Simulation summary

Crystal, Symmetry, System, expt., Method, Remark, Result
SrPSe3, "P2_1/c, no. 14", (001) plane strained biaxially by +0.75%, -, HSE06@PBE, -, calculated smallest direct gap 3.038 eV
magnesium tin nitride (MgSnN2), "R3m, no. 160", in the MgGeN2 lattice, "unstrained MgSnN2 (alloy, Fm-3m): band gap 2.3 eV", PBE+D3(BJ), -, calculated band gap 0.2 eV
molybdenum monophosphide (MoP), "I4_1md, no. 109", in the TaP lattice, "unstrained MoP (P-6m2): highest zone-centre phonon 409 cm⁻¹ (single crystal, Raman at room temperature)", MACE-MPA-0 (machine-learned potential), without LO-TO splitting, highest zone-center phonon 281 cm⁻¹
Ga3PAs2, Cm, +2% uniaxial strain along [010], -, GFN1-xTB (tight binding), -, volume 24 Å³ per atom
TiSiC2, "P3m1, no. 156", under 12 GPa, -, GGA-PBEsol, -, calculated band gap 1.1 eV
SnO2, P63/mmc, -, "SnO2 (tetragonal, P42/mnm): formation enthalpy -580.7 kJ/mol (298 K)", SevenNet-l3i5 (machine-learned potential), -, formation energy -1.2 eV per atom
VSnS4, "P2/m, no. 10", (100) plane strained biaxially by +3%, -, DFT-LDA, -, magnetic moment 0.1 μB per atom
rhombohedral moly disulfide, -, shear strain of +2.25% between the [0001] and [11-20] directions, "MoS2 (P63/mmc): electron mass 0.85 m_e (approximate, electron-doped surface layer, density of order 1e13 cm-2, ARPES)", LDA (VWN), doubtful: the result may have an error that comes from the set-up or the analysis, electron effective mass 0.60 electron masses